compound; space group; system; functional; enthalpy of formation [eV/atom]; experimental value
LiCaIr; P6₃/mmc; -; r²SCAN; 0.0; -
Tm2O3; P-3m1; -; r²SCAN; -3.9; Tm2O3 (Ia-3): formation enthalpy -451.8 kcal/mol (298 K, combustion calorimetry)
Na₅Au(CO₃)₃; P1̄; -; r²SCAN; -1.6; -
KRe₂N₅; R3̄m; -; r2SCAN+rVV10; 0.1; -
Na₂CoFe₂O₅; Cc; -; r²SCAN; -1.6; -
LaFe₄P₁₂; Im3̄; -; GGA-PBE; -0.7; -
manganese disulphide (MnS₂); R3̄m; -; r2SCAN+rVV10; -0.8; MnS2 (Pa-3): formation enthalpy -210 kJ/mol, or -0.72 eV/atom (298 K, thermochemical tables)
LiAlVN₃; Cc; -; r²SCAN; -1.2; -
BaCu4As2; R-3m; -; r2SCAN+rVV10; -0.4; -
Fe₂Cr₃O₁₂; Pbcn; -; r2SCAN+U; -1.6; -
LiMnRuBr6; P312; -; r2SCAN+U+rVV10; -1.0; -
CaRe₂O₆; C2/m; NSP calculation; r²SCAN; -2.1; -
Zn₂Si₂BN₅; C2; -; r²SCAN; -0.9; -
MnCo4Ga3; Im-3m; -; GGA-PBE; -0.2; -
caesium sulphide (Cs₂S); P4₂/mnm; -; GGA-PBE; -0.9; Cs2S (Pnma): formation enthalpy -339 kJ/mol (298 K)
NbVCl₆; R3; -; r2SCAN+U+rVV10; -1.5; -
tin hypothiodiphosphate (Sn₂P₂S₆); R3̄; -; r2SCAN+rVV10; -0.4; -
barium difluoride (BaF₂); P4/nmm; -; r2SCAN0; -4.2; BaF2 (Fm-3m): formation enthalpy -1207.1 kJ/mol, or -4.1703 eV/atom (298 K)
Sr₂TaMoO₆; I4/m; -; r²SCAN; -3.0; -
Dy2Ir5B2; R-3m; -; GGA-PBE; -0.7; -
scheelite-type lithium yttrium double molybdate; I4̄; -; r²SCAN; -2.6; -
Na₂AgSn₂; I4₁/a; -; r²SCAN; -0.1; -
Cu7S8; R-3m; -; GGA-PBE; -0.2; -
Na2MgC4; I-42d; -; r²SCAN; 0.2; -